DFT results

ε-tungsten semicarbide, F_{C} defect (site 2 of 2), 1 out of 9 by PET-MAD-S 1.6 (machine-learned potential) → substitution energy 1.62 eV
Si₂CGe in No. 31, P_{C} defect, 12.5% P doping by GFN1-xTB (tight binding) → density of states within about 0.4 eV of the Fermi level 0.092 states/eV per atom
Al₂AsP in No. 115 by PBEsol (remark: doubtful: it includes the strain energy of another functional's geometry) → energy of mixing from AlAs and AlP in the F-43m structure 6.427 meV/atom
HgMgZn₄S₄Se₂ in No. 8 by PBE → formation energy -0.76 eV per atom
cubic strontium titanium oxide in No. 221, V_{O} (q = 0) defect, 40-site supercell by PBE → largest spin moment on one atom 0.000 μB
CuPt-ordered InGaSb₂(11-20) surface, 9.1 Å thick film by PBE → surface energy 0.36 J/m²
YBi2SbS6 in Cm, sheet, 2 layers by PBE+D3(BJ) (remark: doubtful) → ionization potential 5.65 eV
Al2Cd in I4/mmm, (100) surface, 7.6 Å film by PBEsol → work function 4.10 eV
Mg2CdZnTe4 in P3m1, neutral Li interstitial, 32-atom cell, from the pure elements by PBEsol (remark: doubtful: it includes the strain energy of another functional's geometry) → formation energy -0.06 eV
SrIn₂SbP(11-20) surface in No. 186, 6.6 Å thick film by MACE-MPA-0 (machine-learned potential) → surface energy 0.50 J/m²
FeOCl in Pmmn, sheet, 2 layers by LDA+U → net magnetic moment 1.67 μB per atom
fcc cobalt(110) surface, 3.7 Å thick film by LDA → density of states within about 0.2 eV of the Fermi level 1.466 states/eV per atom, spin polarisation near the Fermi level -80.28 %, largest spin moment on one atom 1.924 μB
Mg₄AsBr₃Cl₂ in No. 189 by LDA → volume 25.2 Å³ per atom
NbVO₅ in No. 8 by SCAN → calculated band gap 2.06 eV
Ga3Al2P5 in Cm, (010) surface, 7.7 Å film by PET-OMat-S (machine-learned potential) → surface energy 0.81 J/m²
Mg2Zn2S3Se in P3m1 by PBEsol → formation energy -1.06 eV per atom
SrAlGe in P-6m2, (11-20) surface, 8.7 Å film by PBE → surface energy 0.78 J/m²
Ti₂NbCN₂(10-10) surface in No. 164, 7.9 Å thick film by PBEsol → work function 3.92 eV
Ti2SiGe in P21/m, (010) surface, 9.1 Å film by PET-MAD-S 1.6 (machine-learned potential) → surface energy 1.79 J/m²
ZrPdNi₂Si₄ in No. 6 by PBEsol → formation energy -0.55 eV per atom
TiHfCN in No. 119, V_{C} (q = 0) defect (next to 4 Hf and 2 Ti), 32-site supercell by PBEsol → density of states within about 0.4 eV of the Fermi level 0.329 states/eV per atom
Fe2Co3PtNi2 in R3m by revPBE (remark: doubtful: it includes the strain energy of another functional's geometry) → energy of mixing from FeCo2Ni and FePt2Ni in the R3m structure 38.15 meV/atom
HfN in P63/mmc, (10-10) surface, 8.2 Å film by vdW-DF2 (remark: doubtful: it includes the strain energy of another functional's geometry) → surface energy 1.74 J/m²
Co2B in I4/mcm, (101) surface, 7.9 Å film by PBEsol → density of states within about 0.2 eV of the Fermi level 1.204 states/eV per atom, spin polarisation near the Fermi level -59.38 %, largest spin moment on one atom 1.277 μB
Al₃GaN₄ in No. 221, Nᵢ (q = 0) defect, 32-site supercell by PBEsol → largest shift of a host atom 0.644 Å
CoO₈I₂ in No. 148 by rev-vdW-DF2 → largest spin moment on one atom 0.069 μB
RbCuBr₃(010) surface in No. 60, 6.1 Å thick film by LDA (remark: not the ground state) → density of states within about 0.2 eV of the Fermi level 0.862 states/eV per atom, largest spin moment on one atom 0.000 μB
Si5C in I-4m2 by GFN1-xTB (tight binding) → density of states within about 0.4 eV of the Fermi level 0.086 states/eV per atom
Heusler VMn2Al in Fm-3m, (110) surface, 6.1 Å film by r2SCAN (remark: doubtful) → work function 4.92 eV
Al₂PO₅ in No. 2 by SevenNet-l3i5+D3(BJ) (machine-learned potential) → shear modulus (Hill average) 60.55 GPa, Young's modulus (Hill average) 153.6 GPa, highest zone-centre vibration of the computed cell 1099 cm⁻¹, Poisson's ratio (Hill average) 0.268, longitudinal speed of sound in a polycrystal 7.431 km/s, transverse speed of sound in a polycrystal 4.184 km/s
CaRbF₃ in No. 221 by PET-MAD-S 1.6+D3(BJ) (machine-learned potential) → longitudinal speed of sound in a polycrystal 5.138 km/s, transverse speed of sound in a polycrystal 2.805 km/s, elastic Debye temperature 359.5 K [measured: longitudinal speed of sound 5.028 km/s (cubic perovskite, 298 K, isotropic Hill average of measured single-crystal elastic constants, ultrasonic pulse), transverse speed of sound 2.821 km/s (perovskite, 298 K, Hill average of measured single-crystal constants, ultrasonic pulse), Debye temperature 358.7 K (perovskite (cubic), 298 K, from elastic constants, from room-temperature elastic constants, Hill average, ultrasonic pulse)]
rock-salt RbH in Fm-3m by HSE06@PBE → calculated smallest direct gap 3.860 eV [measured: optical gap 4.91 eV (at an unstated temperature, by optical transmission)]